Simulation summary

Au$_5$InGe (space group P4/mmm), neutral B interstitial, 28-atom cell by LDA → D(E) averaged from about 0.4 eV below to about 0.4 eV above E$_F$ 0.319 states/eV per atom
Ta2Mo2C3 (space group C2/m) by r²SCAN+SOC → mean atomic volume 11.9 A^3/atom
Cu$_3$AgZn$_2$Sn$_2$S$_8$ (space group P1) by PET-OMat-S (machine-learned potential) → formation energy per atom -0.40 eV atom⁻¹
CrNi$_7$ (space group P$\bar{6}$m2), Ni-site Cu (site 1 of 3), 1 in 21 by HSE06 → D(E) averaged from about 0.4 eV below to about 0.4 eV above E$_F$ 0.383 states/eV per atom, near-E$_F$ spin polarization -13.08 %, largest atomic spin magnetic moment 3.229 Bohr magnetons
Sn$_2$Si$_5$ (space group C2/m) by HSE06 → calculated band-gap energy 0.61 eV
(11$\bar{2}$0) Y$_2$SSeH$_2$ surface (space group P$\bar{3}$m1), 9.4 Å film by PET-OMAD-S (machine-learned potential) → surface energy per unit area 1.21 J/m2
MgTiAuAg (space group F$\bar{4}$3m) by PBEsol → mean atomic volume 16.8 A^3/atom
Mg$_4$CuZn, (100) surface slab, about 13 Å thick by PBEsol → a 5.127 angstrom, cell parameter along the b axis 6.559 angstrom, average nearest-neighbor distance ⟨d$_{NN}$⟩ 2.669 angstrom, z$_{max}$ − z$_{min}$ of the atomic positions 11.75 angstrom
Al$_3$PAs$_2$ (space group C2), neutral Al vacancy (site 3 of 3), 48-atom cell by HSE06 → calculated largest energy gap near the Fermi level 1.390 eV, calculated HOMO-LUMO energy gap ΔE$_{HL}$ 0.000 eV
(010) Ca$_3$Ga$_2$Ge$_2$ surface (space group Immm), 4.4 Å film by LDA → calculated band-gap energy 0.00 eV
Cu3Au-type PdCu$_3$, Cu-site Bi, 1 in 24 by PET-OMat-S (machine-learned potential) → energy of substitution 0.70 eV
Sc$_3$Hf$_2$ZrN$_6$ (space group C2/m) by HSE06 → D(E) averaged from about 0.4 eV below to about 0.4 eV above E$_F$ 0.190 states/eV per atom
Zn2In2S5, neutral In vacancy (4-fold site) in a sheet, 36-atom cell by PBEsol (remark: doubtful: the moment doesn't fit the electron count, so bands are partly filled on this k-mesh) → total magnetization of the cell 2.556 Bohr magnetons, largest atomic spin magnetic moment 0.146 Bohr magnetons
(010) Hf$_2$CoSn surface (space group P2$_1$/m), 3.6 Å film by HSE06 → calculated band-gap energy 0.00 eV
rhombohedral GeTe, Ge-site Co, 1 in 16 by DSH → total magnetization of the cell 3 Bohr magnetons, largest atomic spin magnetic moment 2.764 Bohr magnetons
Na$_2$TlInS$_4$ (space group P2/m), Tl-site Hg, 1 in 4 by r2SCAN → total magnetization of the cell 1 Bohr magnetons, largest atomic spin magnetic moment 0.168 Bohr magnetons
(010) GdRu$_2$B$_2$ surface (space group Fddd), 4.4 Å film by PBEsol+SOC → WF 4.04 eV
CuMnZrS$_4$ (space group Imma), neutral Zr vacancy, 28-atom cell by r2SCAN → average outward displacement of the defect's nearest neighbors -0.019 angstrom, maximum displacement of a host atom from its unrelaxed position 0.196 angstrom
(110) TiRh$_5$Ga$_4$ surface (space group P4/mmm), 6.2 Å film by r²SCAN+SOC (remark: doubtful: it includes the strain energy of another functional's geometry) → surface energy per unit area 1.61 J/m2
ZrTa$_5$Mo$_6$ (space group C2/m) by optB88-vdW → D(E) averaged from about 0.4 eV below to about 0.4 eV above E$_F$ 0.898 states/eV per atom
Ba2Au3Zn4Ge (space group P-4m2), Ag substituting for Au (5-fold site), 16.7% Ag by BLYP → D(E) averaged from about 0.4 eV below to about 0.4 eV above E$_F$ 0.452 states/eV per atom
(11$\bar{2}$0) BiInO$_3$ surface (space group R3c), 8.8 Å film by HSE06 → ionization potential (IP) 6.84 eV
ZrTe$_5$ (space group Cmcm) by sX-LDA → calculated band-gap energy 0.00 eV [observed: band gap = 0.01 eV (orthorhombic Cmcm, single crystal, 2 K, magneto-optical transmission)]
PtSTe (space group Pm), Te-site Sb (site 1 of 4), 1 in 8 by r²SCAN+D3(BJ) → energy of substitution -0.12 eV